Q: What does MACE-MPA-0 (machine-learned potential) give for AgIn2SnBi (space group P3m1)?
A: The bulk modulus B0 is 40 GPa.

Q: What does PBEsol give for hexagonal Cs2AgAuTe2 (space group P-6m2, No. 187)?
A: The Hill shear modulus is 15.06 GPa, the Young's modulus (Voigt–Reuss–Hill average) is 38.56 GPa, the elastic modulus C11 is 70.37 GPa, the elastic modulus C12 is 36.71 GPa, the elastic modulus C13 is 11.25 GPa and the elastic modulus C33 is 33.63 GPa.

Task: estimate the PBEsol result for orthorhombic Pd2Ag2Al (space group Fmmm, No. 69).
Answer: a-axis length 4.073 Å, b lattice parameter 4.082 Å, c 18.20 Å, density 10.00 g/cm³, mean nearest-neighbour distance 2.677 Å and mean nearest-neighbour (NN) distance of aluminum for a coordination number of 12 2.669 Å

Task: estimate the r2SCAN result for cubic CoNiZnSi (space group F-43m, No. 216) (remark: doubtful).
Answer: average volume per atom 11.1 Å3/atom

Task: estimate the rVV10 result for orthorhombic V3C2N (space group Immm, No. 71).
Answer: calculated E_gap 0.00 eV

Q: What does r²SCAN+D3(BJ) give for orthorhombic Zr2TiNb6 (space group Fmmm, No. 69) (at 9 GPa)?
A: The average volume per atom is 17.6 Å3/atom.

Task: estimate the PBEsol result for orthorhombic Mg2Sc3TiC2Sn2 (space group Fmmm, No. 69).
Answer: bulk modulus B0 105 GPa

Task: estimate the HSE12s result for trigonal Ge3C (space group P-3m1, No. 164) (on the lattice of Si3C).
Answer: mean density of states in a window of roughly ±0.2 eV centred on EF 0.134 states/eV per atom

Task: estimate the PBEsol result for MgCd2PbSSe3 (space group Pm).
Answer: average volume per atom 27.7 Å3/atom

Q: What does optB88-vdW give for hexagonal Ag3B (space group P6322, No. 182) (remark: doubtful: it includes the strain energy of another functional's geometry)?
A: The heat of formation is 0.53 eV atom⁻¹.

Q: What does PBEsol give for ZrCd2 (space group Fddd)?
A: The average volume per atom is 21.1 Å3/atom.

Q: What does LDA give for cubic TaMnIrAl (space group F-43m, No. 216) (+0.75% uniaxial strain along [111])?
A: The lowest zone-center optical phonon frequency (negative if imaginary) is 170.6 1/cm.

Q: What does LAK give for tetragonal ordered MgS0.6Te0.4 (space group I-4m2, No. 119) (remark: doubtful: it includes the strain energy of another functional's geometry)?
A: The heat of formation is -1.36 eV atom⁻¹.

Q: What does PBEsol give for hexagonal SrPtZn (space group P63/mmc, No. 194)?
A: The heat of formation is -0.65 eV atom⁻¹.

Q: What does PBEsol give for rhombohedral Co2GaBiO6 (space group R3, No. 146) (remark: not the ground state)?
A: The heat of formation is -1.19 eV atom⁻¹.

Q: What does WC give for rhombohedral Al6Si5 (space group R-3c, No. 167) (-0.8% biaxial strain in the (0001) plane)?
A: The strain energy per atom is 1.222 meV/atom and the mean biaxial stress (tension positive) is -1.277 GPa.

Task: estimate the SevenNet-l3i5+D3(BJ) (machine-learned potential) result for LiNaCl2 (space group I-42d).
Answer: average volume per atom 23.9 Å3/atom

Task: estimate the PBEsol result for V2In (space group I4/mmm) (-3% biaxial strain in the (001) plane).
Answer: average volume per atom 15.0 Å3/atom

Task: estimate the HISS result for Lu2MnCo2 (space group Immm).
Answer: calculated E_gap 0.00 eV

Task: estimate the r2SCAN result for monoclinic CsRb5Au2Br4 (space group C2/m, No. 12) (-1% biaxial strain in the (001) plane) (remark: without LO-TO splitting).
Answer: ω_max(Γ) 92 1/cm

Experiment gives BaO (Fm-3m) a band gap of 3.95 eV.
Q: What does evGW0@r²SCAN give for BaO (space group P42/mnm)?
A: The calculated E_gap is 2.71 eV.

Task: estimate the AM05 result for RbTlPdF3Br (space group Pm).
Answer: energy relative to the composition-weighted average of Rb2PdF3Br and Tl2PdF3Br in their Amm2 forms -1.188 meV/atom

Task: estimate the DSH result for LaBrClI (space group Pm) (+2.25% shear strain between [100] and [010]).
Answer: calculated E_gap 4.76 eV

Q: What does r2SCAN give for orthorhombic NbPt2 (space group Immm, No. 71) (+1.6% biaxial strain in the (001) plane, other dimensions held)?
A: The mean nearest-neighbour distance is 2.817 Å, the min. Nb–1NN distance is 2.841 Å and the longest Nb–neighbour distance in the first coordination sphere is 2.856 Å.

Task: estimate the mBEEF result for tetragonal CaIn2Te4 (space group I4/m, No. 87).
Answer: electron band mass 0.36 m_e

Q: What does r2SCAN give for rhombohedral Bi2CrAlO6 (space group R3, No. 146) (on the lattice of Bi2CrGaO6) (remark: without LO-TO splitting)?
A: The ω_max(Γ) is 688 1/cm.

Q: What does r²SCAN-L give for HfRh2Cu (space group Fm-3m)?
A: The heat of formation is -0.61 eV atom⁻¹.

Task: estimate the r2SCAN result for orthorhombic Pb2ZnSSe2 (space group Imm2, No. 44).
Answer: average volume per atom 24.9 Å3/atom

Task: estimate the r²SCAN+SOC result for trigonal Mg6Pd2Ga (space group P-3m1, No. 164).
Answer: average volume per atom 18.0 Å3/atom

Task: estimate the r2SCAN result for RuRhAu2 (space group F222).
Answer: average volume per atom 15.4 Å3/atom

Q: What does RS-DDH give for hexagonal NaH (space group P63/mmc, No. 194)?
A: The calculated direct band gap is 5.044 eV.

Task: estimate the PBEsol result for monoclinic InGaNBi (space group Pm, No. 6).
Answer: mean density of states in a window of roughly ±0.2 eV centred on EF 0.213 states/eV per atom